DFT results

At the DFT (PBE) level, a (0001)-oriented surface of ilmenite-type MnNiO3 (18.2 Å film) (remark: not the ground state; doubtful) shows a net magnetic moment of 0.80 μB per atom. At the HSE06@PBE level, the (010) surface of Ge5Si (Imm2) (18.0 Å film, hydrogen-capped) shows a theoretical band gap of 1.18 eV. At the SevenNet-l3i5 (machine-learned potential) level, Mg2HfSiAs4 (I-4, no. 82) shows a volume of 26.2 Å³ per atom. At the DFT (PBEsol) level, a neutral missing iron atom in CrFeO3 (R-3, no. 148) (40-atom cell, from the pure elements) shows a formation energy of 1.62 eV. According to AM05, HfZrGeSiO8 (I-4) has a formation energy of -2.85 eV per atom. At the PBE+D3(BJ) level, Te substituting for Se (site 4 of 4) in In3GaSe4 (P3m1) (1 in 16) shows a substitution energy of 0.58 eV. According to DFT (PBEsol), a neutral Ag vacancy in B2 ScAg (Pm-3m) (32-atom cell, Sc-rich) has a formation energy of 0.94 eV. At the PET-OMAD-S (machine-learned potential) level, SrZn2As2 (P-3m1, no. 164) shows a volume of 21.8 Å³ per atom. According to r2SCAN meta-GGA, Hf3C2N (I4/mmm, no. 139) has a density of states within about 0.2 eV of the Fermi level of 0.178 states/eV per atom. At the DFT (PBEsol) level, the (100) surface of Ag3Sb (Pmmn) (7.2 Å film) shows a mean distance to the nearest neighbour of 2.882 Å, a distance between the film's outermost nuclei of 5.198 Å and a shortest distance between two atoms of 2.795 Å. According to WC, a neutral missing cobalt atom in LiCoAs (P4/nmm, no. 129) (24-atom cell, from the pure elements) (remark: doubtful: it includes the strain energy of another functional's geometry) has a formation energy of 0.94 eV. According to PET-OMAD-S (machine-learned potential), a (11-20)-oriented surface of PdTeSe (P3m1, no. 156) (9.8 Å film) has a surface energy of 0.76 J/m². At the DFT (PBE) level, a (11-20)-oriented surface of InGa2SbAs2 (P3m1, no. 156) (6.4 Å film) shows an ionization potential of 4.87 eV. According to MACE-MPA-0+D3(BJ) (machine-learned potential), CdZn5S4TeSe (Cm) has a bulk modulus of 66 GPa. At the GFN1-xTB (tight binding) level, a neutral missing tungsten atom in NbWS4 (R3m, no. 160) (24-atom cell) shows a density of states within about 0.4 eV of the Fermi level of 0.717 states/eV per atom. At the PET-OMAD-S (machine-learned potential) level, VTiTaC3 (I4mm, no. 107) shows a bulk modulus of 279 GPa. At the PW91 level, Ge2SiC (P3m1) shows a density of states within about 0.4 eV of the Fermi level of 0.167 states/eV per atom. At the DFT (PBEsol) level, CdMgAl3GaO8 (R3m, no. 160) (remark: doubtful) shows a hole mass (harmonic mean over directions) of 1.211 m_e. According to r2SCAN meta-GGA, a (11-20)-oriented surface of B4 MgO (13.2 Å film) has a surface energy of 1.55 J/m². In experiments on MgO (Fm-3m), the mean surface energy is 1.04 J/m² (powder, smoke particles, heat of solution). At the PBE+D3 level, the (100) surface of BaSi (Cmcm) (7.6 Å film) shows a density of states within about 0.2 eV of the Fermi level of 0.875 states/eV per atom. According to DFT (PBEsol), a neutral missing nitrogen atom (next to 4 Ti and 2 Zr) in ordered Zr0.5Ti0.5N (Pmmn, no. 59) (32-atom cell) has a density of states within about 0.4 eV of the Fermi level of 0.391 states/eV per atom. At the r2SCAN meta-GGA level, a (10-10)-oriented surface of MnFe2 (P-3m1, no. 164) (6.8 Å film) shows a net magnetic moment of 2.44 μB per atom. At the r2SCAN meta-GGA level, a sheet of WSeTe shows a theoretical widest gap near the Fermi level of 1.421 eV and a theoretical gap between filled and empty levels of 1.421 eV. According to r2SCAN meta-GGA, the (010) surface of Si3CSn2 (Imm2) (11.8 Å film) (remark: doubtful: it includes the strain energy of another functional's geometry) has a surface energy of 1.21 J/m². According to DFT (PBEsol), a substitutional nitrogen impurity at the oxygen site (next to 3 Ga) in GaAlO3 (Cm, no. 8) (5.56% N) has a net spin moment of the cell of 1 μB and a largest spin moment on one atom of 0.548 μB. According to DFT (PBE), a substitutional barium impurity at the cesium site in CsCdF3 (R-3m, no. 166) (under +3% of biaxial strain in the (111) plane (on the ordered crystal's own axes), 1 in 8) (remark: doubtful) has a substitution energy of -1.46 eV. According to MACE-MPA-0 (machine-learned potential), Pd3CuSn4 (P-3m1, no. 164) has a formation energy of -0.39 eV per atom. According to HSE06 hybrid DFT, ordered In0.75Ga0.25P (P1, no. 1) has a theoretical widest gap near the Fermi level of 1.503 eV and a theoretical gap between filled and empty levels of 1.503 eV. Experimentally, In0.75Ga0.25P (P63mc) has a band gap of 1.6 eV (nanostructure, 10 K, photoluminescence assigned to band-to-band emission). According to HSEsol, neutral copper in an interstitial position in wurtzite BP (36-atom cell) (remark: doubtful) has a net spin moment of the cell of 0.232 μB and a largest spin moment on one atom of 0.011 μB. According to RPBE, a nanosheet of WSSe (P-3m1, no. 164) (3 layers) (remark: doubtful) has an electron affinity of 3.43 eV. At the HSE06@PBE level, a (010)-oriented surface of ordered SnS0.5Te0.5 (Cm, no. 8) (6.4 Å film) (remark: doubtful: the step to a band edge, which was taken from another method's bands, may not hold here) shows an electron affinity of 4.01 eV. According to SevenNet-l3i5 (machine-learned potential), TiBiFe2O6 (R3) (remark: not the ground state) has a volume of 12.2 Å³ per atom.